DFT results

According to LAK, IrPtSi (No. 216) (remark: doubtful: it includes the strain energy of another functional's geometry) has a formation enthalpy of -0.75 eV atom⁻¹.
According to vdW-DF2, YScInN3 (P3m1) (+3% shear strain between [11-20] and [1-100]) has a ΔE vs. the undeformed cell of 3.824 meV/atom and a shear stress of 2.918 GPa.
According to GGA-PBEsol, anatase-type ZrO2 (-0.5% uniaxial strain along [001]) has a V/N of 14.2 Å³/atom. Experimentally, unstrained ZrO2 (P21/c) has a volume of 11.74 Å³/atom (diffraction).
According to GGA-PBE, Ga2O2Se (I4/mmm) (remark: without LO-TO splitting) has a top zone-centre optical mode of 614 1/cm.